DFT results

According to PET-OMAD-S (machine-learned potential), TaRu2 in P-6m2 has an elastic stiffness coefficient c44 of 36.23 GPa, a VRH Poisson's ratio of 0.399, an aggregate compressional wave velocity VP of 4.839 km/s, a polycrystalline shear wave velocity of 1.988 km/s and a Debye temperature from elastic wave velocities of 273.2 K.
According to SOGGA, ScNi₄Au in F4̄3m (uniaxial strain ε = +3.6% along [111]) has a DOS within ~0.2 eV of EF of 1.085 states/eV per atom, an E_strain of 11.89 meV atom⁻¹ and a σ (uniaxial, tension positive) of 8.388 GPa.
According to LDA, CsBH4 in F-43m has a calculated bandgap of 5.30 eV.
At the r2SCAN level, RhSn₂ in I4/mcm (under biaxial strain of +1% in the (001) plane) shows a unit-cell parameter a of 6.499 Å, a c lattice constant of 5.669 Å, a D_calc of 9.441 g cm⁻³, a ⟨dNN⟩ of 2.817 Å, a min. Rh–1NN distance of 2.817 Å and a maximum first-shell bond length around rhodium of 2.834 Å. In the lab, unstrained RhSn2 (CoGe2 type) shows a density of 9.39 g/cm³ (low-temperature form). In the lab, unstrained RhSn2 (CuAl2 type, I4/mcm) shows a = 6.398, c = 5.643 Å (quenched from above 500 C).
According to r2SCAN, Ca₂RhCuGa in Imm2 has a maximum first-shell bond length around calcium of 3.573 Å.
According to BEEF-vdW, Mg₂ScNbO₆ in Fm3̄m has an electron effective mass of 0.28 mₑ.
At the sX-LDA level, thallium hexafluoroantimonate in C2/m (under biaxial strain of +1% in the (001) plane) shows a calculated bandgap of 4.85 eV.
At the PBEsol level, ordered Mg₀.₂₅Zn₀.₇₅S₀.₇₅Te₀.₂₅ in P3m1 (remark: without LO-TO splitting) shows a highest optical phonon frequency at Γ of 363 cm-1.
At the HSE06 level, Ca₂Pt₂Cd in Immm (remark: without LO-TO splitting) shows a highest optical phonon frequency at Γ of 217 cm-1.
According to LDA, Cs₄Au₂BiSb in Amm2 has a cell volume per atom of 37.8 Å^3/atom.
According to PBEsol, PtAu₂ in C2/m (uniaxial strain ε = -2.4% along [100]) (remark: doubtful) has an E_strain of 1.645 meV atom⁻¹.
At the r2SCAN level, diniobium nitride in P6₃/mmc shows an E_f of -0.76 eV per atom. In experiments on Nb2N (phase not stated), the formation enthalpy is -59.9 kcal/mol (298 K).
According to vdW-DF3-opt2, body-centered tetragonal indium has a cell volume per atom of 26.7 Å^3/atom. Experimentally, it has a volume of 26.02 Å³/atom (diffraction).
At the GW (G₀W₀@PBEsol) level, PbCdS₂ in R3̄m shows a calculated bandgap of 1.44 eV.
At the PBEsol+DMFT level, ZrTiCo2Si2 in Imma shows a calculated bandgap of 0.00 eV.
According to r2SCAN, ZnO2 in Pa-3 (+0.5% biaxial strain in the (110) plane) has a cell volume per atom of 9.7 Å^3/atom.
At the r2SCAN level, ordered Zn₀.₂Cd₀.₈S₀.₈Te₀.₂ in I4̄ shows an E_f of -0.78 eV per atom.
At the BEEF-vdW level, Ga4AlP4As in Imm2 (-0.8% biaxial strain in the (010) plane) shows a cell volume per atom of 21.3 Å^3/atom.
According to HSE06+D3(BJ), HgHBr in P1 (remark: without LO-TO splitting) has a highest optical phonon frequency at Γ of 4334 cm-1.
At the PBEsol level, Al₄GaNAs₄ in I4̄ shows an incompressibility of 88 GPa.
At the HSE06 level, monoclinic indium germanate (+1.2% shear deformation between [100] and [010]) shows a calculated bandgap of 3.89 eV. Experimentally, unstrained In2Ge2O7 (C2/m) has a band gap of 4.43 eV.
According to WC, layered LiMoO₂ in R3̄m has a calculated bandgap of 0.00 eV.
At the LDA level, Ba₂TeCl₂ in P3̄m1 shows an incompressibility of 42 GPa.
At the MS-B86bl level, NiCrF6 in R-3 (remark: not the ground state) shows a DOS within ~0.2 eV of EF of 0.575 states/eV per atom, a spin polarisation near the Fermi level of 99.98 % and a largest local spin magnetic moment μ_spin of 2.212 Bohr magnetons.
According to r2SCAN, Cu₂Ag₅ in C2/m has a D_calc of 10.08 g cm⁻³, a ⟨dNN⟩ of 2.727 Å, a unit-cell parameter a of 8.882 Å, a cell parameter along the b axis of 3.976 Å, a c lattice constant of 6.284 Å and a conventional unit cell angle β of 98.20 °.
According to PBEsol, ordered Sr₀.₈Ba₀.₂S in I4/mmm has a static k value of 12.6.
At the PBEsol level, ordered Rb₀.₅Na₀.₅MgP in P4mm shows a softest optical mode frequency at q = 0 (negative if unstable) of 86.45 cm-1.
According to PBEsol, ordered HfTa₀.₅Nb₀.₅Ge in P4̄m2 has an electrical resistivity at 300 K of 17.5 μΩ-cm.
According to HSEsol, Ti₂ZnSn in P4/mmm has a DOS within ~0.2 eV of EF of 0.458 states/eV per atom, a Fermi velocity averaged over the Fermi surface of 5.490 10⁵ m/s, a modulus of rigidity (Hill average) of 79.98 GPa, a Young's modulus (Voigt–Reuss–Hill average) of 198.3 GPa, an elastic stiffness coefficient c11 of 199.1 GPa and an elastic stiffness coefficient c12 of 89.91 GPa.
According to PBEsol, Fe₆CoNi₂Si₃ in Imm2 has an incompressibility of 223 GPa.
According to PET-OMAD-S (machine-learned potential), wurtzite BP in P63mc has an E_f of -0.43 eV per atom. In the lab, BP (F-43m) shows a formation enthalpy of -115.5 kJ/mol (298 K, fluorine combustion calorimetry).
At the HSE06 level, Al₃NbO₇ in Cmcm shows an incompressibility of 106 GPa.